Calculated properties

| Crystal | Space group | System | Theory | Result | experiment |
|---|---|---|---|---|---|
| MgGaAlSeS2Te | P1 | - | r2SCAN meta-GGA | lattice constant a 5.674 Å; lattice constant b 5.930 Å; lattice constant c 6.580 Å; density 3.633 g/cm³; mean distance to the nearest neighbour 2.369 Å; shortest distance from S to its first shell of neighbours 2.268 Å | - |
| PtAl6Ge2 | P-62m | - | DFT (PBEsol) | lattice constant a 6.653 Å; lattice constant c 3.929 Å; density 5.538 g/cm³; mean distance to the nearest neighbour 2.559 Å | - |
| K2PbHgCl6 | R3 | - | r2SCAN meta-GGA | lattice constant a 7.533 Å; lattice constant c 18.78 Å; density 3.771 g/cm³; mean distance to the nearest neighbour 2.789 Å; mean distance from K to its 6 nearest neighbours 3.198 Å | - |
| FrBe2BO3F2 | R32 | -2% biaxial strain in the (0001) plane | r2SCAN meta-GGA | lattice constant a 4.374 Å; lattice constant c 22.54 Å; density 4.507 g/cm³; mean distance to the nearest neighbour 1.624 Å; shortest distance from Fr to its first shell of neighbours 3.015 Å; longest distance from Fr to its first shell of neighbours 3.015 Å | - |
| SrAgAsO4 | Cmcm | - | r2SCAN meta-GGA | lattice constant a 6.100 Å; lattice constant b 9.677 Å; lattice constant c 7.206 Å; density 5.222 g/cm³; mean distance to the nearest neighbour 1.893 Å; mean distance from As to its 4 nearest neighbours 1.695 Å | - |
| orthorhombic PtSi | Pnma | - | r2SCAN meta-GGA | lattice constant a 5.607 Å; lattice constant b 3.611 Å; lattice constant c 5.957 Å; density 12.29 g/cm³; mean distance to the nearest neighbour 2.416 Å; mean distance from Si to its 8 nearest neighbours 2.611 Å | a = 5.595, b = 3.603, c = 5.932 Å (diffraction, on the paper's own axes), density = 12.4 g/cm³ (MnP type) |
| Ba3Ti2S7 | I4/mmm | pressurized to 2 GPa | DFT (PBEsol) | lattice constant a 4.689 Å; lattice constant c 24.73 Å; density 4.472 g/cm³; mean distance to the nearest neighbour 2.559 Å; shortest distance from Ba to its first shell of neighbours 3.042 Å; longest distance from Ba to its first shell of neighbours 3.335 Å | - |
| CuAgB2S2Se2 | C2 | under biaxial strain of -1.6% in the (010) plane | r2SCAN meta-GGA | lattice constant a 7.453 Å; lattice constant b 9.345 Å; lattice constant c 5.142 Å; density 5.273 g/cm³; mean distance to the nearest neighbour 2.090 Å; shortest distance from B to its first shell of neighbours 1.933 Å | - |
| RhPdCuAl | F-43m | - | r2SCAN meta-GGA | lattice constant a 5.956 Å; density 9.426 g/cm³; mean distance to the nearest neighbour 2.579 Å; shortest distance from Cu to its first shell of neighbours 2.579 Å; longest distance from Cu to its first shell of neighbours 2.579 Å | - |
| ordered MgSe0.4Te0.6 | I-4m2 | - | r2SCAN meta-GGA | lattice constant a 4.444 Å; lattice constant c 30.98 Å; density 3.596 g/cm³; mean distance to the nearest neighbour 2.693 Å; shortest distance from Se to its first shell of neighbours 2.605 Å; longest distance from Se to its first shell of neighbours 2.613 Å | - |
| Ta3Nb4 | I4/mmm | -2.4% biaxial strain in the (001) plane | r2SCAN meta-GGA | lattice constant a 3.228 Å; lattice constant c 23.75 Å; density 12.28 g/cm³; mean distance to the nearest neighbour 2.841 Å; shortest distance from Ta to its first shell of neighbours 2.844 Å; longest distance from Ta to its first shell of neighbours 2.847 Å | - |
| Hg4ZnSe2Te3 | Imm2 | - | r2SCAN meta-GGA | lattice constant a 4.459 Å; lattice constant b 4.482 Å; lattice constant c 31.56 Å; density 7.415 g/cm³; mean distance to the nearest neighbour 2.711 Å; shortest distance from Te to its first shell of neighbours 2.660 Å | - |
| Cu2P | Fm-3m | - | r2SCAN meta-GGA | lattice constant a 5.446 Å; density 6.500 g/cm³; mean distance to the nearest neighbour 2.358 Å | Cu2P (phase not stated): density = 6.4 g/cm³ |
| Hf3ZrSn2 | P-4m2 | - | r2SCAN meta-GGA | lattice constant a 4.145 Å; lattice constant c 7.851 Å; density 10.64 g/cm³; mean distance to the nearest neighbour 2.921 Å; shortest distance from Zr to its first shell of neighbours 2.931 Å; longest distance from Zr to its first shell of neighbours 3.024 Å | - |
| TaVB4 | P6/mmm | - | r2SCAN meta-GGA | lattice constant a 3.047 Å; lattice constant c 6.306 Å; density 9.011 g/cm³; mean distance to the nearest neighbour 1.960 Å | - |
| Sn2CN4 | Aea2 | +2.4% [001] uniaxial strain | r2SCAN meta-GGA | lattice constant a 6.237 Å; lattice constant b 15.09 Å; lattice constant c 5.775 Å; density 3.733 g/cm³; mean distance to the nearest neighbour 1.676 Å; shortest distance from N to its first shell of neighbours 1.214 Å | - |
| ordered Sn0.125Si0.875 | P3m1 | -1.6% [1-100] uniaxial strain | r2SCAN meta-GGA | lattice constant a 3.881 Å; lattice constant c 13.06 Å; density 3.041 g/cm³; mean distance to the nearest neighbour 2.380 Å; shortest distance from Si to its first shell of neighbours 2.348 Å; longest distance from Si to its first shell of neighbours 2.593 Å | - |
| CdI2-type NiO2 | - | - | rVV10 | lattice constant a 2.843 Å; density 5.025 g/cm³; mean distance to the nearest neighbour 1.896 Å; mean distance from O to its 3 nearest neighbours 1.896 Å | - |
| Pb3SnSe4 | R-3m | under biaxial strain of -2% in the (0001) plane | r2SCAN meta-GGA | lattice constant a 4.253 Å; lattice constant c 43.42 Å; density 7.734 g/cm³; mean distance to the nearest neighbour 3.040 Å; shortest distance from Sn to its first shell of neighbours 3.002 Å; longest distance from Sn to its first shell of neighbours 3.002 Å | - |
| SrPdAu4 | Amm2 | - | DFT (PBEsol) | lattice constant a 4.515 Å; lattice constant b 5.545 Å; lattice constant c 9.646 Å; density 13.50 g/cm³; mean distance to the nearest neighbour 2.835 Å; mean distance from Sr to its 18 nearest neighbours 3.456 Å | - |
| GeSiC | P3m1 | pressurized to 3 GPa | r2SCAN meta-GGA | lattice constant a 3.310 Å; lattice constant c 8.649 Å; density 4.561 g/cm³; mean distance to the nearest neighbour 1.952 Å; shortest distance from Si to its first shell of neighbours 1.888 Å; longest distance from Si to its first shell of neighbours 1.990 Å | - |
| BaPd2Sn2 | C2/m | - | r2SCAN meta-GGA | lattice constant a 11.60 Å; lattice constant b 4.744 Å; lattice constant c 4.939 Å; density 7.699 g/cm³; mean distance to the nearest neighbour 2.812 Å; β of the conventional cell 111.2 ° | - |
| IrZnIn2 | P63/mmc | - | r2SCAN meta-GGA | lattice constant a 4.442 Å; lattice constant c 8.608 Å; density 11.00 g/cm³; mean distance to the nearest neighbour 2.711 Å | - |
| Li2OsCl6 | R-3 | - | r²SCAN+D3(BJ) | lattice constant a 6.162 Å; lattice constant c 17.10 Å; density 3.692 g/cm³; mean distance to the nearest neighbour 2.380 Å | - |